r²SCAN run on RbPd4AuP2 (I4/mmm, #139) finished: average volume per atom = 26.3 Å³ per atom
rev-vdW-DF2 run on moschelite (HgI) (I4/mmm) finished: average volume per atom = 35.7 Å³ per atom [expt.: volume = 35.39 Å³/atom (diffraction)]
r2SCAN+rVV10 run on ZnIn2ZrS4 (P2/m, #10) finished: average volume per atom = 21.9 Å³ per atom
GGA-PBEsol run on RhZr2N2 (I4/mmm) finished: formation energy of the most stable exchange antisite pair = 6.11 eV
optB88-vdW run on ordered Ga0.5Al0.5Se (R3m, #160) finished: calculated minimum vertical gap between the valence and conduction bands = 1.19 eV
r²SCAN run on CsLi2AcF6 (Fm-3m, #225) finished: magnetic moment = 0.00 μB/atom
optB86b-vdW run on TeI2Br (C2/m) finished: density ρ = 4.55 g/cm3, formation energy with respect to competing phases = 84 meV atom⁻¹
r2SCAN+rVV10 run on beryllium bromide (Ibam, #72) finished: E_form = -1.14 eV per atom [expt.: formation enthalpy = -353.5 kJ/mol, or -1.221 eV/atom (298.15 K)]
r²SCAN run on weberite-type Sm3TaO7 (C2221, #20) finished: density ρ = 7.95 g/cm3, formation energy with respect to competing phases = -28 meV atom⁻¹
r2SCAN, static, by perturbation theory run on RbTl2(IO3)2I (Cm, #8) finished: powder-averaged static SHG coefficient = 5.81 pm/V, static SHG d_max (parallel polarizations) = 9.49 pm/V
isotropic Eliashberg theory in r2SCAN run on Ra4Ba (I4/m, #87) finished: T_c (iso. Eliashberg, r2SCAN) = 0.0 K
isotropic Eliashberg theory in PBEsol run on NbGeSb (P4/nmm, #129) finished: isotropic Migdal–Eliashberg critical temperature = 0.0 K
DD-RSH-CAM with spin-orbit coupling run on K2CdSnS4 (I-4, #82) finished: calculated excess of the smallest direct bandgap over the fundamental bandgap at the DD-RSH-CAM level = 0.00 eV
r2SCAN+D4 run on selenium dioxide (Ama2, #40), window: 700 1400 finished: Raman shift of the strongest line from 700 to 1400 cm⁻¹ = 902 1/cm, absolute Raman efficiency of the dominant line in the 700–1400 cm⁻¹ window = 576.0 10⁻⁹ per cm and steradian, combined scattering efficiency of all Raman peaks from 700 to 1400 cm⁻¹ (longitudinal optical phonons omitted) = 682.3 10⁻⁹ per cm and steradian, area of the strongest Raman peak at 700–1400 cm⁻¹ normalized to the total area above 50 cm⁻¹ (LO phonons omitted) = 25 %, maximum zone-center phonon frequency without the nonanalytic correction = 929 1/cm
GGA-PBE run on Zr2SI2 (P-3m1, #164) finished: average volume per atom = 29.1 Å³ per atom
r²SCAN run on Na3GaAl2F12 (P1, #1) finished: density ρ = 2.86 g/cm3, formation energy with respect to competing phases = 33 meV atom⁻¹, cohesive energy E_c = 4.69 eV per atom
HSE run on cubic K2SiH6 (Fm-3m) finished: calculated minimum vertical gap between the valence and conduction bands = 3.57 eV
r²SCAN run on LiAg2Al5 (R-3m) finished: magnetic moment = 0.00 μB/atom
r²SCAN run on PmTaO4 (P2/c, #13) finished: density ρ = 8.28 g/cm3, formation energy with respect to competing phases = -69 meV atom⁻¹
r2SCAN+rVV10 run on K2MoSe4 (Pnma, #62) finished: magnetic moment = 0.00 μB/atom
the Bethe-Salpeter equation (on r2SCAN's bands) run on Ca(OH)F (P21/m, #11) finished: total oscillator strength density of the lowest-lying bright exciton = 2.17 per nm³, singlet–triplet exchange splitting of the lowest exciton = 197.3 meV, oscillator strength of the first bright exciton along its strongest polarization direction = 6.5 per nm³, BSE binding energy of the lowest singlet exciton = 1.214 eV, splitting between the lowest singlet and the lowest bright exciton = 0.000 meV, energy spacing from the lowest singlet exciton (S_1) to the first nondark one = 0.000 meV
r²SCAN run on TiVRu2 (Fm-3m, #225) finished: average volume per atom = 13.9 Å³ per atom
r2SCAN, for the best-conducting or the mean polarisation run on zirconium tritelluride (P21/m, #11), wavelength: 633, thickness: 10 finished: lowest plasmon energy for the most conductive or the average polarisation = 17.86 eV
r2SCAN+rVV10 run on NaCu2S2 (P-3m1) finished: density ρ = 4.26 g/cm3, formation energy with respect to competing phases = -13 meV atom⁻¹, cohesive energy E_c = 3.75 eV per atom, N(E_F) = 0.63 per eV per atom